DFT results

According to GGA-PBEsol, Cd₃HgO₄ (Pmmm, no. 47) (on the lattice of MnCd3O4) has a calculated band gap of 0.00 eV.
According to HSE, ZrRh2Pd (P4/mmm) (on the lattice of TiRh2Pd) has a calculated band gap of 0.00 eV.
At the GGA-PBEsol level, Si₄Ge₂SnC (Cm, no. 8) shows a calculated band gap of 0.00 eV.
At the r²SCAN level, In₃Sc₂LaTe₆ (Cm, no. 8) (remark: doubtful: the gap is so narrow that the bands may be crossed or inverted) shows a calculated band gap of 0.12 eV.
According to LDA (VWN), K₄TeSe (P4/mmm, no. 123) (on the lattice of Rb4TeSe) has a calculated band gap of 1.57 eV.
According to DD-r2SCANH, Ca2PbBr6 (C2/m) has a calculated band gap of 5.48 eV.
According to SCAN0, RbNaGe2H6 (Pm) (on the lattice of KNaGe2H6) has a calculated band gap of 3.76 eV.
According to HSE, AgIr₃Ru₂ (P4/mmm, no. 123) has a calculated band gap of 0.00 eV.
According to HLE16, CdCsP (P6̄m2, no. 187) has a calculated band gap of 1.07 eV.
According to HSE, GaZnMn (P4/nmm, no. 129) has a calculated band gap of 0.00 eV.
According to r²SCAN, Ba2SrMg6N6 (P-31m) has a calculated band gap of 1.66 eV.
At the HSE level, Cd2SnO4 (Pbam) (-1.2% biaxial strain in the (100) plane) shows a calculated band gap of 2.13 eV.
At the GGA-PBEsol level, La₂AsTe (R3̄m, no. 166) (-1% biaxial strain in the (11-20) plane) shows a calculated band gap of 0.00 eV.
According to DFT-LDA, V3Cu (Cmmm) (at 10 GPa) has a calculated band gap of 0.00 eV.
According to HISS, WBaAs₃ (C2/m, no. 12) has a calculated band gap of 0.00 eV.
At the HISS level, Pd₃ZrSi₂ (P6/mmm, no. 191) shows a calculated band gap of 0.00 eV.
According to GW (G0W0 from r2SCAN), lanthanum zirconate (La₂Zr₂O₇) (C2/m, no. 12) has a calculated band gap of 5.61 eV.
In experiments on ZnO (F-43m), the band gap is 3.27 eV (zinc blende). At the vdW-DF2 level, zinc oxide (ZnO) (F4̄3m, no. 216) shows a calculated band gap of 0.62 eV.
According to DD-RSH-CAM, Rb2GeSeTe (P21/m) has a calculated band gap of 1.82 eV.
According to DD-RSH-CAM, AsOBr (P4/nmm, no. 129) (on the lattice of SbOBr) has a calculated band gap of 1.72 eV.
Measurements on ZrSeS (alloy, P-3m1) find a band gap of 1.32 eV (optical absorption). According to r2SCAN+D3(BJ), ZrSeS (P2/m, no. 10) has a calculated band gap of 0.73 eV.
At the r²SCAN level, Sn₃Ge₅ (I4̄2m, no. 121) shows a calculated band gap of 0.00 eV.
At the r2SCAN+D3(BJ) level, Zn₅CdMgS₇ (R3m, no. 160) shows a calculated band gap of 2.38 eV.
According to PBEsol+D4, Al₂In₂PAs₃ (P4̄m2, no. 115) (+1% biaxial strain in the (110) plane) has a calculated band gap of 0.83 eV.